Calculated properties

MgAuZn in P4/nmm, (001) surface by DFT-r2SCAN => work function φ 3.6 eV
monoclinic ZrSn₃O₈ in P2/m, temperature: 300 by Boltzmann equation in r²SCAN => isotropic average of the lattice thermal conductivity at 300 K at the r2SCAN level 30.8 W/(m K), lattice contribution to the thermal conductivity along the least conducting axis at 300 K, calculated by solving the BTE with the r²SCAN functional 25.17 W/(m K), lattice thermal conductivity anisotropy ratio κ_max/κ_min at 300 K (BTE, r2SCAN) 1.60, mean relative spectral width of the phonon modes at 300 K from Boltzmann transport theory at the r²SCAN level 1.00 %, relative coherence contribution to the lattice thermal conductivity at 300 K (BTE, r2SCAN) 2.00 %
monoclinic Ca₃Sb₂O₆ in P2₁/c, temperature: 300 by Boltzmann equation in PET-MAD, on a structure that the potential relaxed and DFT didn't => mean lattice thermal conductivity κL at 300 K (BTE, machine learning potential) 1.51 W/(m K), lattice thermal conductivity along the most conductive direction at 300 K from the Boltzmann transport equation with a machine-learned potential 1.81 W/(m K), MLIP-BTE phonon thermal conductivity at 300 K, minimised over all directions 1.33 W/(m K), lattice thermal conductivity anisotropy ratio κ_max/κ_min at 300 K (BTE, machine-learned potential) 1.35, average lattice thermal conductivity without isotope scattering at 300 K from the Boltzmann transport equation with a machine-learned interatomic potential 1.51 W/(m K), mean ratio of phonon linewidth to phonon frequency at 300 K from the Boltzmann equation with MLIP force constants 3.26 %
hexagonal TiRe₄N₃ in P-6m2, gap: HSE06, wavelength: 365, period: 100, width: 27, height: 150 by r²SCAN, with independent particles => refractive index n of the film at 365 nm 3.93, thin-film extinction coefficient (k) at λ = 365 nm 2.56
CdZnInSbTe2 in Cm, bands: hse06, direction: fastest, kelvin: 300, field: 100, length: 50 by ensemble Monte Carlo (on r²SCAN's valleys corrected by HSE06) => average electron velocity over the first 50 nm at 100 kV/cm 5.09 10⁷ cm/s, electron drift mobility in the field direction from Monte Carlo simulation 3300 cm²/Vs
monoclinic Ga₂Al₄Sb₃As₃ in C2 by r²SCAN+rVV10 with the gap of HSE06, with independent particles => largest principal refractive index in the long-wavelength limit 3.19, Wemple–DiDomenico oscillator energy 4.1 eV
tetragonal Nb₃Tc₄Ga₂ in I4/mmm by DFT-r2SCAN => incompressibility 226 GPa
ScTi2N3 in P-3m1 by DFT-PBEsol => bulk resistivity at room temperature 21 μΩ-cm
monoclinic BaSeO₃ (barium selenite) in Cc by DFT-r2SCAN => net magnetic moment μ 0.0 μB/atom
AgPtRhO4 in P2/m by DFT-r2SCAN => mean atomic volume 15 Å3/atom
In3Se4 in R-3m by DFT-r2SCAN => net magnetic moment μ 0.0 μB/atom
Lu2Mn2O7 in Fd-3m by r²SCAN+U => net magnetic moment μ 0.5 μB/atom [experiment: saturation moment per atom 0.4727 μB (powder, 5 K, magnetization versus field)]
rhombohedral Y₄N₃S in R-3m by r²SCAN+rVV10 => lowest plasma energy Ep over electric-field directions 2.26 eV, intermediate-to-maximum principal plasma frequency ratio 1, flat-surface solar absorptance 57 %, visible light transmittance of a film 10 nm thick 94 %, −Re(ε)/Im(ε) at a wavelength of 1064 nm 1.69, R at 1064 nm 77 %
Al2CS in I-42d, temperature: 300 by DFT-HSE06 => κph at 300 K along the most thermally conductive direction, from the BTE at the HSE06 level 67.26 W/(m K), direction-averaged LTC in the isotopically pure limit at 300 K (phonon BTE at the HSE06 level) 63.70 W/(m K), τ_4ph⁻¹/τ_tot⁻¹ for heat-carrying phonons at T = 300 K (HSE06, Boltzmann equation) 5.2 %, phonon mean free path at 50% cumulative lattice thermal conductivity at 300 K (BTE, HSE06) 125.9 nm, BTE-calculated a-axis lattice thermal conductivity κL at T = 300 K at the HSE06 level 60.30 W/(m K), κ_lat along the b axis at 300 K from the phonon Boltzmann equation in HSE06 60.30 W/(m K)
La3AuIn2 in P-3m1 by DFT-r2SCAN => net magnetic moment μ 0.0 μB/atom
trigonal LiGeS in P-3m1 by DFT-r2SCAN => shear modulus μ 27 GPa, E 66 GPa
tetragonal Al₂GeTe in I-42d, temperature: 300 by r²SCAN+rVV10 => lattice thermal conductivity along the c axis at 300 K (BTE, r2SCAN) 21.21 W/(m K)
CaZrTa2O2N4 in P1 by DFT-r2SCAN => calculated VBM–CBM gap 2.5 eV
rhombohedral Cu₃SiSe₃ in R-3 by r²SCANh, of the electrons alone, at long wavelengths => n_max − n_min 0.018, refractive index (RI) 2.648
hexagonal HgWS₂ in P-6m2 by r²SCAN+rVV10 => shear modulus μ 26 GPa, E 66 GPa
Ca2GaAlO5 in Ima2 by r²SCAN, for one domain at 0 K => absolute c-axis piezoelectric strain coefficient d33 4.8 pC/N
Ta2As in P4/nmm by r²SCAN+rVV10, for the best-conducting or the mean polarisation (remark: above a zero of ε1 at 1.27 eV that is too damped to count) => lowest plasmon energy for the electric field along the most conductive direction or averaged over directions 21.54 eV
tetragonal Mg₂ZnN₂ in I4/mmm by DFT-r2SCAN => calculated density 2.97 g cm⁻³, signed distance to the hull of all other phases (positive above) -17 meV atom⁻¹, cohesive energy per atom 3.57 eV/atom
AgIn in Pm-3m by r²SCAN+rVV10 => heat of formation 0.0 eV/atom
cubic LiAlCr₄O₈ in F-43m by r²SCAN+U => shear modulus μ 87 GPa, E 226 GPa
trigonal BaSr₂H₆ in P-3m1 by HSE06+D3 => net magnetic moment μ 0.0 μB/atom
CuAu-ordered copper aluminum selenide by DFT-r2SCAN => net magnetic moment μ 0.0 μB/atom
orthorhombic HgZn₂S₃ in Fdd2 by DFT-r2SCAN => r2SCAN-BTE phonon thermal conductivity at 300 K, maximised over all directions 1.88 W/(m K)
cubic Ni₂ZnGe in Fm-3m, spin-orbit: if heavy by DFT-r2SCAN => r2SCAN square-wire resistivity ρ (w = 8 nm, T = 300 K, any SOC correction included) 26.9 μΩ-cm
rhombohedral BiScGe₂Te₆ in R3, temperature: 600, bands: hse06, carriers: electrons, doping: 19 by r²SCAN's bands fitted to HSE06's (with spin-orbit coupling) => HSE06+SOC band gap of the bands used 1.44 eV
orthorhombic Cu₂ZnTi₂Ta₂O₁₂ in Pnn2 by r²SCAN+U => heat of formation -2.6 eV/atom
NaBi4Mg2O4F9 in Cmc21 by DFT-HSE06 => net magnetic moment μ 0.0 μB/atom